Simulation summary

HSE gives Au (Fm-3m) a volume of 17.6 Å³ per atom. As measured, it has a volume of 16.88 Å³/atom (293 K, diffraction). WC gives AgAlS$_2$ (R-3m) (ε$_{biax}$ = +2% in the (0001) plane) a volume of 20.2 Å³ per atom. When unstrained AgAlS2 (P3m1) is measured, the volume is 18.14 Å³/atom (diffraction). r²SCAN gives GeS$_2$ (P4$_1$2$_1$2) a volume of 24.0 Å³ per atom. In experiments on GeS2 (I-42d), the volume is 22.88 Å³/atom (diffraction). GGA-PBEsol gives IrInS (Pmn2$_1$) a volume of 18.0 Å³ per atom. HSE gives FeRhCoSi (F-43m) (uniaxially strained by +1% along [001]) a volume of 12.4 Å³ per atom. OFR2 gives θ-Al$_2$Cu (I4/mcm) a volume of 14.3 Å³ per atom. When it is measured, the volume is 14.96 Å³/atom (diffraction). DFT-LDA gives LiTlS (P3m1) a volume of 21.4 Å³ per atom. HSE gives SrAuBi (I4$_1$md) a volume of 31.1 Å³ per atom. Measurements on SrAuBi (P63/mmc) find a volume of 28.80 Å³/atom (diffraction).